2H-CuAlO2 (P63/mmc), +1.6% uniaxial strain along [11-20] | G0W0+BSE | n(589 nm) with excitonic effects 2.627
Si3C2Sn (P3m1) | HSE06 hybrid DFT | mean atomic volume 15.1 Å³ per atom
MnN2Se2 (P-3m1), (0001)-plane biaxial strain: -1.5% | rev-vdW-DF2 | near-Fermi-level density of states (DOS, window half-width ≈ 0.2 eV) 0.265 states/eV per atom | spin polarisation in the vicinity of the Fermi level -47.87 % | maximum site-projected spin moment 2.667 μB | E_strain 2.420 meV per atom | mean in-plane normal stress in the tension-positive convention -1.164 GPa
Ru-Ni-Al compound RuNi2Al3 (P4/mmm) | DFT-LDA (remark: doubtful: it includes the strain energy of another functional's geometry) | formation energy from the elements -0.68 eV per atom
Ru-Sn compound RuSn2 (I4/mcm), uniaxial strain ∥ [100]: -2.4% | r2SCAN meta-GGA | mean atomic volume 19.4 Å³ per atom; vs experiment: unstrained RuSn2 (I4/mcm): volume 19.37 Å³/atom (diffraction)
Na6Si2O7 (C2/m) | sX-LDA | calculated smallest valence-to-conduction band gap at the same k-point 3.771 eV
Ti2MnFeIr2Al2 (P-4m2) | HSE06 hybrid DFT | mean atomic volume 13.3 Å³ per atom
hafnium titanium oxide (HfTi3O8) (Immm), uniaxial strain ∥ [100]: +0.8% | r2SCAN+D3(BJ)-ATM (remark: doubtful) | CBM effective mass 1.10 m_0
CoAu3Cu (C2/c) | HSE06 hybrid DFT (remark: not the ground state) | magnetic moment per atom 0.42 Bohr magnetons per atom
In2Al6As7P (P3m1) | r2SCAN meta-GGA | density 4.115 g/cc | nearest-neighbor distance averaged over all atoms 2.471 Å | cell length a 4.060 Å | lattice parameter c 26.76 Å | P-site bond length averaged over the 4 nearest neighbours 2.481 Å
Sc-Fe-Cu compound Sc4FeCu3 (Pmmm) | MACE-MPA-0 (machine-learned potential) | formation energy from the elements -0.23 eV per atom
RuCo4Ni5 (P3m1) | GGA-PBEsol | formation energy from the elements 0.06 eV per atom